DFT results

orthorhombic PtSr$_{2}$O$_{4}$ (space group Cmmm) | r2SCAN | volume 16.8 Å³/atom
Rb4Sn3GeSb2Bi2 (space group Cm) | r2SCAN | volume 38.9 Å³/atom
monoclinic Ru$_{2}$W$_{2}$CN (space group Pm) | HSE06 | formation energy 0.15 eV/atom
tetragonal InPt$_{2}$Mg (space group P4/mmm) | PBEsol (remark: without LO-TO splitting) | highest zone-center phonon frequency 284 cm-1
trigonal Nb$_{2}$V (space group P$\bar{3}$m1) | PBEsol (remark: doubtful) | mean Fermi velocity 2.998 10⁵ m/s
tetragonal SrNa$_{2}$SiO$_{4}$ (space group I$\bar{4}$2m) | MACE-MPA-0 (machine-learned potential) | elastic constant C11 156.7 GPa | elastic constant C12 3.84 GPa | elastic constant C13 61.27 GPa | elastic constant C33 99.81 GPa | elastic constant C44 -40.32 GPa
monoclinic AlCuY (space group C2/m) | r2SCAN+rVV10 | calculated band gap 0.00 eV
monoclinic Sn$_{2}$Au$_{2}$Ba (space group P2$_{1}$/m) | optB86b-vdW | calculated band gap 0.00 eV
BeZnCd4S6 (space group Cm) | WC (remark: doubtful: it includes the strain energy of another functional's geometry) | energy of mixing from BeCd2S3 and ZnCd2S3 in the Cmc21 structure 3.367 meV/atom
tetragonal SnZn$_{5}$Si (space group P4/mmm) | r2SCAN+SOC | density of states within about 0.2 eV of the Fermi level 0.289 states/eV per atom
zinc-blende ZnSe (space group F-43m), -1.5% uniaxial strain along [111] | GAM | energy relative to the unstrained cell 1.602 meV/atom | uniaxial stress, positive in tension -1.277 GPa
RbN3 (space group R-3m), on the lattice of KN3 | HSE06 | calculated band gap 5.40 eV
monoclinic SnNaH (space group P2$_{1}$/m) | HLE17 | calculated smallest direct gap 0.323 eV
hexagonal InCuZr (space group P6$_{3}$mc) | PBEsol | calculated band gap 0.00 eV
orthorhombic Cu$_{2}$ZrGe$_{2}$ (space group Fmmm) | LDA | volume 14.9 Å³/atom
cubic OsNbSb (space group F$\bar{4}$3m) | HSE12 | lowest optical phonon at the zone centre (negative if imaginary) 199.6 cm⁻¹
beta-gallia (space group C2/m), (010) in-plane biaxial strain of +3% | DD-r2SCANH | calculated band gap 5.01 eV; vs expt.: unstrained Ga2O3 (β, C2/m): band gap = 5.0 eV
tetragonal CdCaGe (space group P4/nmm) | PBEsol | bulk modulus 54 GPa
hexagonal sodium hydride (space group P6$_{3}$/mmc) | r2SCAN+D4 | volume 13.8 Å³/atom; vs expt.: NaH (Fm-3m): volume = 14.53 Å³/atom (diffraction)
tetragonal ordered Hg$_{0.8}$Zn$_{0.2}$S (space group I$\bar{4}$m2) | PBE0 | calculated band gap 1.40 eV
Nb3Ni2 (space group I4/mmm) | PBEsol | volume 14.6 Å³/atom
Bi2O2Te (space group I4/mmm), +1.6% biaxial strain in the (110) plane | HSE06 | lowest optical phonon at the zone centre (negative if imaginary) -29.60 cm⁻¹
Cd4SSe3 (space group Pm), -1.6% biaxial strain in the (001) plane | r2SCANh | calculated smallest direct gap 1.711 eV
tetragonal CuCa$_{2}$ (space group I4/mmm) | PBEsol | formation energy -0.01 eV/atom
trigonal B$_{4}$P$_{2}$AsSb (space group P3m1) | WC (remark: doubtful: the gap is so narrow that the bands may be inverted) | hole mass (harmonic mean over directions) 0.331 m_e
tetragonal BiCuAg (space group I4mm), at the lattice parameters of AgCuIn | PBEsol (remark: doubtful: differences from other cells or methods may come from unequal k-meshes, smearings or other settings) | lowest optical phonon at the zone centre (negative if imaginary) 98.99 cm⁻¹
ZrZnSn2 (space group P4/mmm) | OFR2 | density of states within about 0.2 eV of the Fermi level 0.531 states/eV per atom | mean Fermi velocity 6.793 10⁵ m/s
orthorhombic Hg$_{3}$S$_{2}$Se (space group Cmc2$_{1}$) | Stillinger-Weber (force field) (remark: without LO-TO splitting) | highest zone-center phonon frequency 347 cm-1
Sc2Se3 (space group Pnma) | r2SCAN (remark: doubtful: the gap is so narrow that the bands may be inverted) | mean electron effective mass 0.44 m_e
VP2 (space group C2/m), -0.8% uniaxial strain along [001] | r2SCAN | longest distance from V to its first shell of neighbours 3.116 Å | mean transverse strain 0.131 %
L21 GaCo$_{2}$Fe, (001) in-plane biaxial strain of +0.8% | HSE06 | net magnetic moment 1.53 μB/atom; vs expt.: unstrained GaCo2Fe (Fm-3m): saturation moment per atom = 1.26 μB
trigonal GeAs$_{4}$STe$_{6}$ (space group P$\bar{3}$m1) | r2SCAN+rVV10 | mean electron effective mass 0.19 m_e